Q: What does HSE06 give for rhombohedral ScAlSb2 [R3m, #160]?
A: The theoretical band gap is 1.47 eV.

Q: What does MACE-MPA-0 (machine-learned potential) give for a neutral vacancy on the oxygen sublattice (V_O) (site 4 of 4) in monoclinic HZO [Pc, #7] (24-atom cell, from the pure elements)?
A: The formation energy is 6.32 eV.

Task: estimate the PBE result for the (010) surface of Al3BP4 [Cm] (5.6 Å film).
Answer: surface energy 0.75 J/m2

Task: estimate the rev-vdW-DF2 result for a 2D slab of hexagonal boron nitride [P-6m2, #187] (1 layer).
Answer: mean electron effective mass 0.96 m_e

Task: estimate the PBEsol result for rhombohedral Bi7As [R3m, #160].
Answer: density 9.582 g/cm³, mean distance to the nearest neighbour 2.944 Å, lattice constant a 8.891 Å, lattice constant c 11.68 Å, mean distance from Bi to its 6 nearest neighbours 3.239 Å and mean distance from As to its 6 nearest neighbours 3.232 Å

Q: What does PET-MAD-S 1.6 (machine-learned potential) give for rhombohedral K2ClBr [R-3m, #166]?
A: The volume is 33.5 Å³/atom.

Task: estimate the HSE06@PBE result for the (100) surface of K2HgO2 [I4/mmm] (3.9 Å film).
Answer: ionization energy 4.06 eV

Task: estimate the PET-OMat-S (machine-learned potential) result for orthorhombic Ti3Nb2N5 [Immm, #71].
Answer: lowest optical phonon at the zone centre (negative if imaginary) 41.97 cm⁻¹

Task: estimate the HSE06 result for a 2D slab of MgSnI5Br (remark: doubtful).
Answer: ionization energy 7.14 eV

Experimentally, CdSe (phase not stated) has an ionisation energy of 6.62 eV (single crystal, (110) face, 1x1 surface).
Q: What does PBE give for cubic cadmium selenide (110) [F-43m, #216] (13.2 Å film)?
A: The ionization energy is 5.70 eV.

Task: estimate the PBEsol result for CrB-type nickel monoboride.
Answer: density of states within about 0.2 eV of the Fermi level 0.285 states/eV per atom and mean Fermi velocity 4.568 10⁵ m/s

Task: estimate the PET-MAD-S 1.6 (machine-learned potential) result for B2 LaMg [Pm-3m, #221].
Answer: shear modulus (Hill average) 16.34 GPa, Young's modulus (Hill average) 42.13 GPa, elastic constant C11 41.01 GPa, elastic constant C12 29.49 GPa, elastic constant C44 31.74 GPa and Poisson's ratio (Hill average) 0.289

Q: What does PBE+D3(BJ) give for MgCd4O5 [Cm] (remark: doubtful: it includes the strain energy of another functional's geometry)?
A: The formation energy is -1.31 eV/atom.

Q: What does PBE give for the (100) surface of Ti2CoNiSi2 [Pmn21] (5.5 Å film)?
A: The mean distance to the nearest neighbour is 2.377 Å, the distance between the film's outermost nuclei is 4.016 Å and the shortest distance between two atoms is 2.282 Å.

Q: What does PBE give for tetragonal Y2PtZn [P4/mmm, #123]?
A: The lattice constant a is 3.555 Å and the lattice constant c is 7.023 Å.

Q: What does PBEsol give for a neutral vacancy on the fluorine sublattice (V_F) in tetragonal sodium octafluoroprotactinate(V) [I4/mmm, #139] (24-atom cell)?
A: The net spin moment of the cell is 1 μB and the largest spin moment on one atom is 0.498 μB.

Task: estimate the PBE+D3(BJ) result for a sheet of 2H-VS2 [P63/mmc] (4 layers).
Answer: cleavage energy 0.58 J/m2

Task: estimate the PBEsol result for orthorhombic In3PAsSb (100) [Imm2, #44] (11.1 Å film) (remark: doubtful: it includes the strain energy of another functional's geometry).
Answer: surface energy 0.55 J/m2

Task: estimate the AM05 result for orthorhombic Ta3TiZn2Si2 [Fmm2, #42].
Answer: density of states within about 0.4 eV of the Fermi level 0.443 states/eV per atom

Q: What does rev-vdW-DF2 give for tetragonal CaMnCoP2 (100) [I-4m2, #119] (3.8 Å film) (remark: doubtful: it includes the strain energy of another functional's geometry)?
A: The surface energy is 1.98 J/m2.

Q: What does HSE06@PBE give for orthorhombic rubidium aluminate (010) [Pna2_1, #33] (11.9 Å film)?
A: The theoretical smallest direct gap is 4.394 eV.

Q: What does PBE give for a sheet of PdNb2SeS5 (remark: doubtful)?
A: The work function is 5.35 eV.

In the lab, Mg0.5Zn0.5O (alloy) shows a band gap of 4.5 eV (film, metastable solid solution).
Q: What does HSE06 give for the (11-20) surface of MgZnO2 [P3m1] (9.8 Å film)?
A: The theoretical band gap is 3.77 eV.

Task: estimate the r2SCAN+D3(BJ)-ATM result for the (010) surface of Ga3AlAs2P2 [Cm] (3.9 Å film).
Answer: electron affinity 3.65 eV

In the lab, LiO4Cl (Pnma) shows a volume of 11.91 Å³/atom (173 K, diffraction).
Task: estimate the PBE result for LiO4Cl [Cmcm] (remark: doubtful).
Answer: volume 12.9 Å³/atom

Q: What does PET-MAD-S 1.6+D3(BJ) (machine-learned potential) give for monoclinic W3S5Se [Cm, #8]?
A: The volume is 18.3 Å³/atom.

Experiment gives SnO2 (P42/mnm) an electron affinity of 4.8 eV.
Q: What does PBEsol give for anatase-type tin dioxide (110) (4.3 Å film)?
A: The electron affinity is 5.12 eV.

Q: What does PBE give for monoclinic CoNiAl2 (001) [P2_1, #4] (9.1 Å film)?
A: The density of states within about 0.2 eV of the Fermi level is 0.625 states/eV per atom.

Task: estimate the PBE+D3(BJ) result for triclinic SbI3F8 [P-1, #2] (remark: doubtful).
Answer: mean electron effective mass 2.05 m_e

Q: What does r2SCAN+SOC give for Sc substituting for Hf (8-fold site) in Hf5GaSn3 [P63/mcm] (1 in 20)?
A: The density of states within about 0.4 eV of the Fermi level is 0.537 states/eV per atom.

Task: estimate the HSE06@PBE result for a sheet of bismuthinite (Bi2S3) [Pnma] (1 layer).
Answer: ionization energy 6.32 eV

Task: estimate the WC result for aluminum at the cadmium position (Al_Cd) in orthorhombic Ti2CdPb [Pmmm, #47] (1 in 8).
Answer: density of states within about 0.4 eV of the Fermi level 0.921 states/eV per atom